First-principles data

Calculations on 211 MAX phase chromium aluminium carbide with PBEsol yield an atomic volume of 10.8 Å^3/atom.
With r²SCAN, we obtain for Ni2CsSi2 (I4/mmm, no. 139) a modulus of rigidity of 12 GPa and a Young's modulus (Y) of 33 GPa.
Calculations on a neutral C vacancy in hexagonal WC (P-6m2) with r²SCAN yield a change in net magnetic moment per vacancy of 0.00 μ_B.
Calculations on bismuth monotelluride (BiTe) (Pm, no. 6) with r2SCAN+rVV10 yield an atomic volume of 34.5 Å^3/atom. When BiTe (P-3m1) is measured, the volume is 33.89 Å³/atom (diffraction).
Calculations on Rb3Hf2I7 (C2/c) with r2SCAN+rVV10 yield a volumetric mass density of 5.28 g/cm3, an energy above the convex hull of competing phases of 85 meV atom⁻¹ and a cohesion energy of 3.41 eV atom⁻¹.
With PBE0, we obtain for AlY5Si6O21 (P1, no. 1) a theoretical electronic band gap of 7.07 eV.
With derived from HSE06, and from the study of doping limits (r2SCAN, against HSE06's band edges), we obtain for NaAg2Mg2Ga3S8 (P2) an energy difference between the n-type and p-type doping limits of 0.48 eV.
Calculations on SbO2F (P2_1/c, no. 14) with HSE06 yield a theoretical electronic band gap of 3.30 eV.
With r²SCAN, we obtain for NiSrO2 (C2/c, no. 15) an atomic volume of 14.7 Å^3/atom. Experiment gives NiSrO2 (Cmcm) a volume of 14.34 Å³/atom (diffraction).
With r²SCAN, we obtain for B6TeO12 (R-3, no. 148) a volumetric mass density of 2.76 g/cm3, an energy above the convex hull of competing phases of 27 meV atom⁻¹ and a cohesion energy of 6.05 eV atom⁻¹.
With r²SCAN, we obtain for SnHfO4 (P2/c, no. 13) a volumetric mass density of 8.27 g/cm3, an energy above the convex hull of competing phases of 29 meV atom⁻¹ and a cohesion energy of 6.30 eV atom⁻¹.
Calculations on KNaBa4C12H7 (P3m1, no. 156) with r²SCAN yield an atomic volume of 14.9 Å^3/atom.
With r2SCAN+rVV10, we obtain for a (311)-oriented surface of indium(III) arsenide (InAs) a surface energy of 0.85 J/m2. As measured, InAs (F-43m) has a surface energy of 0.43 J/m² (single crystal, (110) face, indentation).
Calculations on NdTeF (P4/nmm) with r2SCAN+rVV10 (remark: 4f moments left out) yield a net magnetization of 0.00 μB per atom.
Calculations on Pd5Cd (C2/m) with r²SCAN yield a modulus of rigidity of 48 GPa and a Young's modulus (Y) of 130 GPa.
With r²SCAN, we obtain for Ga2Ni3GeSi3 (Cm, no. 8) a volumetric mass density of 6.31 g/cm3, an energy above the convex hull of competing phases of 28 meV atom⁻¹, a cohesion energy of 4.50 eV atom⁻¹ and a total density of states (TDOS) at E_F of 0.21 per eV per atom.
With HSE06, we obtain for Sc2ZrO5 (C2/c) a theoretical electronic band gap of 5.55 eV.
With HSE06, we obtain for barium metaniobate (BaNb2O6) (Fddd, no. 70) a theoretical electronic band gap of 4.88 eV. Experiment gives BaNb2O6 (C2221) a band gap of 3.84 eV (powder, diffuse reflectance).
Calculations on AlCuTh2 (Amm2, no. 38) with r²SCAN yield a theoretical electronic band gap of 0.00 eV.
Calculations on Cs2Ba3Mo3Re2O20 (Cc) with r²SCAN yield a net magnetization of 0.00 μB per atom.
With r2SCAN+U, at the ground state's structure, we obtain for Sr3GeO5 (P4/ncc, no. 130) an estimated depth of the Ce³⁺ 5d level below the conduction band edge of 0.16 eV.
With r²SCAN, we obtain for the Pb13In2Ca5 (131) surface (P4/m, no. 83) a surface energy of 0.47 J/m2.
With r²SCAN, we obtain for AlCaLiN2 (P2_1/c, no. 14) a theoretical min. direct gap of 3.29 eV.
With r2SCAN+rVV10, we obtain for ordered Mg0.5Zn0.5Te (P-4m2, no. 115) a compression modulus of 45 GPa.